PBE run on ThNi₂Si₂ (I4/mmm, no. 139) finished: magnetic moment per atom = 0.00 μB/atom
Our DFT code (PBEsol) run on GaAs: GaAs with 3 As removed, in charge state −1, structure dc7060 finished: E_rel (start = 0) = 0.41 eV
VASP (PBEsol with hybrid band edges) run on solid solution of 25% GaP in GaAs, grown with anion share 0.7 at 725 °C and doped with 10^19.25 carbon atoms per cm³ finished: log10 hole carrier concentration (cm-3) = 17.81, acceptor transition level relative to the VBM = 0.0252 eV, log10(compensating charge concentration [cm^-3]) = 18.76, supersaturation of the dopant = 1.62 eV
r²SCAN run on Sr2Pd6Sb (C2/m), (110) surface finished: specific surface energy = 1.08 J m⁻²
r²SCAN run on monazite neodymium phosphate finished: E_f = -3.26 eV/atom; vs measured: formation enthalpy = -1965 kJ/mol (monazite, powder, 298.15 K, high temperature drop solution calorimetry)
VASP (HSE06 on PBE+U geometries) run on GaN containing arsenic as an impurity finished: trap energy measured from the top of the valence band = 0.5868 eV, log₁₀ of the hole capture constant cp = -6.92 cm³/s, temperature position of the DLTS peak = 284 K, photoluminescence energy = 2.40 eV
r²SCAN run on TaO(AsO₄) (Pca2₁, no. 29) finished: r2SCAN high-frequency relative permittivity = 3.62
PBE run on Ca-segregated Σ11 (113) Au GB finished: grain boundary energy per unit area = -0.008 J m⁻², ideal work of separation = 1.59 J m⁻², segregation energy E_seg of the most weakly bound solute atom = -0.360 eV, grain boundary excess length = 0.710 Å